DFT results

At the PW91 level, tetragonal PdNiGe [P4/nmm, #129] shows a density of states within about 0.2 eV of the Fermi level of 0.168 states/eV per atom.
According to GGA-PBEsol, monoclinic SnCSi2O8 [C2, #5] has a calculated band gap of 2.8 eV.
According to GGA-PBE, MgGeN2 [R-3m] has a hole mass (harmonic mean over directions) of 0.701 m_e.
At the r²SCAN+rVV10 level, rhombohedral NbSTe [R3m, #160] (at the lattice parameters of ReSTe) shows a density of states within about 0.2 eV of the Fermi level of 1.604 states/eV per atom and a mean Fermi velocity of 1.455 10⁵ m/s.
At the GGA-PBE level, rhombohedral CaZrSb2 [R-3m, #166] shows a density of states within about 0.2 eV of the Fermi level of 0.249 states/eV per atom and a mean Fermi velocity of 5.818 10⁵ m/s.
According to RPBE, tetragonal LuVS4 [I41/amd, #141] (-3% axial strain along [110] at fixed cross-section) has a calculated band gap of 0.6 eV.
At the GGA-PBE level, M'-type YTaO4 shows a lattice constant a of 5.148 Å, a lattice constant b of 5.539 Å, a lattice constant c of 5.335 Å, a density of 7.335 g/cm³, a mean distance to the nearest neighbour of 1.991 Å and a β of the conventional cell of 96.46 °. Experiment gives it a = 5.109, c = 5.296 Å (powder, synchrotron X-ray diffraction, on the paper's own axes). Experiment gives YTaO4 (M' monoclinic, P2/c) a density of 7.55 g/cm³ (lightly doped phosphor).
According to WC, trigonal TiSi3O8 [P3, #143] (at a pressure of 1.5 GPa) has an electron effective mass of 3.40 m_e.
According to rev-vdW-DF2, Ge2SbGaTe5 [P3m1] (+1.5% biaxial strain in the (0001) plane) has a volume of 29 Å³/atom.
At the GGA-PBEsol level, orthorhombic Co3RuSi8 [Cmmm, #65] shows a density of states within about 0.4 eV of the Fermi level of 0.397 states/eV per atom.
At the GGA-PBEsol level, tetragonal KNi2Se2 [I4/mmm, #139] ((001) plane strained biaxially by -2%) shows a strain normal to the (001) plane of 2.983 %.
According to GGA-PBE, trigonal CoCu [P3m1, #156] ((0001) biaxial strain, ε∥ = +1%, ε⊥ = 0) has a calculated band gap of 0.0 eV.
At the RPBE level, CoNiSi2 [Pmc21] (+3% biaxial strain in the (010) plane) shows a density of states within about 0.2 eV of the Fermi level of 0.360 states/eV per atom.
At the r²SCAN+D3(BJ) level, double perovskite Ca2TiSiO6 ((001) biaxial strain, ε∥ = +4.5%, ε⊥ = 0) shows an energy relative to the unstrained cell of 58.61 meV/atom and a mean in-plane stress, positive in tension of 18.42 GPa.
At the GGA-PBE level, orthorhombic NaOH [Pbcm, #57] ((010) plane strained biaxially by +0.75%) shows an electron effective mass of 0.43 m_e.
According to GGA-PBEsol, KEuHfWO6 [F-43m] (at 4.5 GPa) has a calculated band gap of 0.0 eV.
At the GGA-PBEsol level, orthorhombic FePb3S4 [Cmmm, #65] shows a volume of 23 Å³/atom.
At the PBE+D3(BJ) level, trigonal WSSe [P-3m1, #164] ((0001) plane strained biaxially by +2.4%) shows a strain normal to the (0001) plane of -0.824 %.
At the GW (G0W0 from PBE) level, BaTiO3 [Pm-3m] (on the lattice of SrTiO3) shows a calculated band gap of 3.4 eV. Measurements on unstrained BaTiO3 (Pm-3m) find a band gap of 3.41 eV (thermal gap from high-temperature equilibrium conductivity (above 600 C), conductivity minimum vs PO2).
At the GGA-PBEsol level, cubic YAl3N4 [Pm-3m, #221] (remark: without LO-TO splitting) shows a highest zone-center phonon of 742 cm-1.
According to rVV10, trigonal ZrHf2SSe5 [P3m1, #156] (ε_[0001] = +0.5%, uniaxial) has a lowest optical phonon at the zone centre (negative if imaginary) of 17.68 cm⁻¹.
At the r2SCAN meta-GGA level, rhombohedral Na2BiSbO6 [R3, #146] (remark: doubtful: it includes the strain energy of another functional's geometry) shows a formation energy of -1.5 eV/atom.
According to GGA-PBEsol, In2AlN2Sb [Pm] has a density of 5.954 g/cm³, a mean distance to the nearest neighbour of 2.145 Å, a lattice constant a of 7.882 Å, a lattice constant b of 3.281 Å, a lattice constant c of 9.041 Å and a β of the conventional cell of 104.2 °.
At the GFN1-xTB (tight binding) level, hexagonal SiC [P-6m2, #187] (+2% axial strain along [1-100] at fixed cross-section) (remark: without LO-TO splitting) shows a highest zone-center phonon of 840 cm-1. Experimentally, unstrained SiC (3C (zinc blende), F-43m) has a highest zone-centre phonon of 797.5 cm⁻¹ (292 K, FTIR reflectance).
According to GGA-PBEsol, monoclinic Ru2Pt [C2/m, #12] has a volume of 14 Å³/atom.
According to MS2, InGaN2 [P3m1] has a calculated band gap of 0.2 eV. In the lab, In0.5Ga0.5N (alloy, wurtzite, P63mc) shows a band gap of 1.75 eV (film, 295 K, optical absorption).
According to PBE0, tetragonal K2In2IClBr2 [P4mm, #99] (at the lattice parameters of Tl2In2IClBr2) has a calculated smallest direct gap of 3.822 eV.
At the r²SCAN+D4 level, wurtzite AlSb shows a volume of 29 Å³/atom. Experimentally, AlSb (F-43m) has a volume of 28.86 Å³/atom (diffraction).
At the GGA-PBEsol level, VPtTe4 [P2/m] shows a volume of 25 Å³/atom.
According to CHGNet 0.3.0 (machine-learned potential), trigonal ordered Hf0.5Zr0.5O [P321, #150] has a lowest optical phonon at the zone centre (negative if imaginary) of -61.32 cm⁻¹.
According to GGA-PBE, monoclinic ordered Si1.5Ge1.5N4 [Pm, #6] ((001) plane strained biaxially by -2.25%) has an electron effective mass of 0.47 m_e.
At the AM05 level, orthorhombic HfPN3 [Amm2, #38] shows an electron effective mass of 0.53 m_e.